Calculated properties

[r2SCAN] B2Cu2O6Sr (space group #121): net moment = 0.00 μB per atom
[r2SCAN] CuF5Fe (space group #2): energy of formation = -2.24 eV per atom
[the RPA on formation and cohesion (on PBEsol's orbitals)] HgY (space group #221): formation energy by the RPA = -0.63 eV per atom, cohesive energy by the RPA = 2.81 eV per atom
[r2SCAN] BeCaO4Si (space group #82): net moment = 0.00 μB per atom
[r2SCAN] HfMgO6Sr3 (space group #167): net moment = 0.00 μB per atom
[r²SCAN+U] ordered Zr0.5Ti0.5F3 (space group #225): calculated least direct gap = 1.52 eV
[r²SCAN+rVV10] I7STa3 (space group #156): volume = 30.5 Å³ per atom
[r²SCAN+rVV10] F2HgTa3Ti2 (space group #8): net moment = 0.00 μB per atom
[r2SCAN] PdRuTc2 (space group #194): density = 11.84 g/cm³, cohesive energy = 5.71 eV/atom, states at Fermi level = 1.10 per eV per atom
[PBE] KCuS (space group Pnma): calculated least direct gap = 1.84 eV
[r²SCAN+rVV10] CuLiO (space group #139): volume = 11.1 Å³ per atom [experiment: volume = 11.50 Å³/atom (diffraction)]
[PBE] TiMn2Si6 (space group C222): energy of formation = -0.37 eV per atom
[r2SCAN] (111) BNbNi surface (space group #63), non-spin-polarized: work function = 4.51 eV
[r2SCAN] FeV2O6 (space group P42/mnm): volume = 9.8 Å³ per atom
[r²SCAN+rVV10] FrKS3 (space group #36): density = 3.85 g/cm³
[r²SCAN+rVV10] I2InTl (space group #166): volume = 41.4 Å³ per atom
[r2SCAN] GdPS (space group Pnma): largest atomic moment = 6.99 μB, magnetisation = 0.00 T, lead of parallel spins over the best other order = -4 meV per magnetic atom
[HSE06] CaPr2S4 (space group #122) (remark: 4f moments left out): net moment = 0.00 μB per atom
[PBEsol, quasi-harmonic to first order] AgIO3 (space group #19): mean linear thermal expansion at 300 K by PBEsol = 24.9 10⁻⁶/K, mean Grüneisen parameter at 300 K by PBEsol = 1.18, thermal pressure coefficient at 300 K by PBEsol = 2.68 MPa/K
[r2SCAN] AlKO8W2 (space group #164): net moment = 0.00 μB per atom
[r2SCAN] YbAuAs (space group P-62m): density = 11.93 g/cm³, energy above competing phases = -29 meV/atom, cohesive energy = 3.75 eV/atom, states at Fermi level = 0.13 per eV per atom
[r²SCAN+U] CoF6Mn (space group #15): largest altermagnetic splitting = 0.45 eV, mean altermagnetic splitting = 0.145 eV, lead of the best altermagnetic order over the best other = 7.8 meV per magnetic atom
[r2SCAN] Ni9Pd3Ti4 (space group #38): energy of formation = -0.48 eV per atom
[r²SCAN linear response] BaO6Os2 (space group #38): magnon bandwidth by linear response = 386 meV, Curie-Weiss temperature by linear response = -1030 K, magnon speed by linear response = 162.1 km/s